DFT results

Compound  Space group  System  Theory  Volume per atom [Å³/atom]  measured
SrPb  #63  -1% [100] uniaxial strain  PBE+D3  36.6  unstrained SrPb (Cmcm): volume = 35.66 Å³/atom (diffraction)
Na2PdCrF7  #74  -  PBE+U  14.0  -
HfZrCrN3  #156  -  MACE-MPA-0 (machine-learned potential)  10.7  -
TiCrAlC  P63mc  -  PET-OMat-S (machine-learned potential)  12.5  -
KSrZrNbO6  #216  -  MACE-MPA-0 (machine-learned potential)  14.1  -
Cu3AsSe4  I-42m  +2% biaxial strain in the (001) plane  r2SCAN meta-GGA  21.7  -
TaNbO4  #65  pressure: 6 GPa  DFT (PBEsol)  11.4  -
TiNbGe4  #38  -  PET-OMAD-S (machine-learned potential)  16.0  -
SnSiO4  #65  -  DFT (PBE)  10.2  -
Lu2GaAlO6  #146  -  DFT-LDA  10.8  -
HfZr2N3  C2/m  -1% uniaxial strain along [001]  SevenNet-0 (machine-learned potential)  12.1  -
Ti3C2Ge  #194  +1.5% (0001) biaxial strain  AM05  12.3  -
Ta2S5  #12  pressure: 0.5 GPa  DFT (PBEsol)  24.7  -
TaNb2VO10  #6  -  r2SCAN meta-GGA  13.2  -
YAlO3  #146  -  MACE-MPA-0 (machine-learned potential)  11.8  YAlO3 (P63/mmc): volume = 12.34 Å³/atom (diffraction)
Pb4S3Te  #166  -  DFT (PBEsol)  27.5  -
La2Mn3Ir3Ge4  #10  +1.5% (001) biaxial strain  MACE-MPA-0 (machine-learned potential)  18.0  -
cubic SrSnO3  -  -  DFT-LDA  13.2  SrSnO3 (Pnma): volume = 13.13 Å³/atom (diffraction)
FeCo3Ni3Ge  P4mm  -3.6% uniaxial strain along [100]  DFT (PBEsol)  10.7  -
Y3AlP4  #221  -  DFT (PBEsol)  21.0  -
Ag3Cu3Sn2  #38  -  DFT (PBE)  17.2  -
La2ScBiO6  #146  -  SevenNet-0 (machine-learned potential)  15.8  -
Cd4SSe2Te  #12  -  DFT (PBEsol)  22.7  -
In2GaP2As  P3m1  -  PBEsol+D3(BJ)  23.9  -
ScAuTi2O6  I-42m  -  DFT (PBE)  11.1  -
CdHgI4  #115  -  r2SCAN+rVV10  40.8  -
Cs2PdC2  P-3m1  -  DFT-LDA  26.9  volume = 29.02 Å³/atom (diffraction)
ScAlN2  #123  +2% [100] uniaxial strain  rSCAN  10.1  -
rock-salt YN  #225  +0.8% (001) biaxial strain  DFT (PBEsol)  14.4  unstrained YN (Fm-3m): volume = 14.65 Å³/atom (diffraction)
AlGa2SbAs2  P3m1  -  PET-MAD-S 1.6 (machine-learned potential)  24.8  -
wurtzite MgO  -  +0.8% [0001] uniaxial strain  rigid-ion Morse (force field)  12.1  unstrained MgO (Fm-3m): volume = 9.28 Å³/atom (77 K, diffraction)
Hf2ZrS5Se  P3m1  -1.5% biaxial strain in the (0001) plane  MACE-MPA-0+D3(BJ) (machine-learned potential)  21.7  -